Simulation summary

Within HSE06+D3, C₆H₁₂Cl₂HgN₄O₃ [P1̄, no. 2] is found to have a theoretical smallest direct gap of 4.424 eV. AgCd₂InS₄ [Cm, no. 8] was studied in HSE06, where its theoretical smallest direct gap equals 1.280 eV and its median energy of the optical transitions equals 6.627 eV. C₁₄H₈Se₂ [P2₁/c, no. 14] (at 3 GPa) was studied in DD-r2SCANH, where its theoretical smallest direct gap equals 3.850 eV. Pb₃Ti₂SnO₉ [Cm, no. 8] (-3% uniaxial strain along [001]) was studied in HSEsol, where its theoretical smallest direct gap equals 3.708 eV. Within sX-LDA, ordered Zn₀.₂Cd₀.₈S₀.₈Se₀.₂ [P1, no. 1] is found to have a theoretical smallest direct gap of 1.748 eV. Within AM05, Cu5PO4Te [P4/nmm] is found to have a theoretical smallest direct gap of 1.013 eV. Within HSE06, Hg₃HfSe₂Br₆ [P2₁/c, no. 14] is found to have a theoretical smallest direct gap of 3.281 eV. monoclinic fergusonite LuNbO₄ (+4.5% biaxial strain in the (001) plane, other dimensions held) was studied in HSE06, where its theoretical smallest direct gap equals 5.364 eV and its median energy of the optical transitions equals 9.687 eV. Within RS-DDH, MgLa₂HfO₆ [R3̄, no. 148] is found to have a theoretical smallest direct gap of 6.860 eV. Cs₂SnCl₄I₂ [I4/mmm, no. 139] was studied in HSE06, where its theoretical smallest direct gap equals 2.345 eV and its median energy of the optical transitions equals 8.989 eV. Within HSE06, ordered Cu₂Cd₀.₅Hg₀.₅Cl₄ [Amm2, no. 38] (on the lattice of Cu4CdHgBr8) is found to have a theoretical smallest direct gap of 1.961 eV. C₆Br₄O₆Ru₂ [C2/m, no. 12] (at 4 GPa) was studied in GW (G0W0@HSE06), where its theoretical smallest direct gap equals 4.815 eV. RaAgSF [P4/nmm] (+1.5% uniaxial strain along [001]) was studied in HSE06, where its theoretical smallest direct gap equals 2.256 eV, its hole mass (harmonic mean over directions) equals 0.806 m_e, its energy relative to the unstrained cell equals 0.605 meV/atom and its uniaxial stress, positive in tension equals 0.640 GPa. Within HSE06+D3(BJ), cubic CsCdCl3 [Pm-3m] is found to have a theoretical smallest direct gap of 3.717 eV. In experiments on CsCdCl3 (P63/mmc), the optical gap is 4.75 eV (optical absorption). C₈H₁₄O₆Se₂ [P1̄, no. 2] was studied in B3LYP+SOC, where its theoretical smallest direct gap equals 6.316 eV. Sc₂In₂BN₅ [R3m, no. 160] was studied in HSE06, where its theoretical smallest direct gap equals 2.470 eV.